[revPBE+D3] Cs2HfF6 [P-3m1]: maximum phonon frequency at Γ with the non-analytical term correction = 552 cm⁻¹
[DFT (PBE)] CrCl3 [C2/m]: computed min. direct gap = 1.74 eV [experimental value: optical gap 3.1 eV (monoclinic layered, optical transmission)]
[rVV10] rock-salt NaBr [Fm-3m]: formation energy from the elements = -1.62 eV per atom [experimental value: formation enthalpy -361.41 kJ/mol (single crystal, 298.15 K, solution calorimetry)]
[r2SCANh] pyrochlore Y2Ti2O7 [Fd-3m] (remark: the highest polar mode's): ω_TO(Γ) = 555 cm⁻¹
[BLYP] monoclinic GaTe [C2/m] (remark: it relaxed far from the starting structure): computed min. direct gap = 1.28 eV [experimental value: band gap 1.66 eV (298 K)]
[r2SCAN0] NbBr5 [P-1]: unit cell dimension a = 6.727 angstrom, lattice constant b = 7.306 angstrom, unit-cell edge length c = 9.849 angstrom, unit cell angle ∠(b, c) = 109.27 deg, lattice angle β = 91.01 deg, unit-cell parameter γ = 116.04 deg
[DFT (r2SCAN)] Pb3Bi(PO4)3 [Cc]: computed E_gap = 4.27 eV
[DFT (r2SCAN)] A15 Cr3Ga [Pm-3n]: atomisation energy per atom = 3.33 eV per atom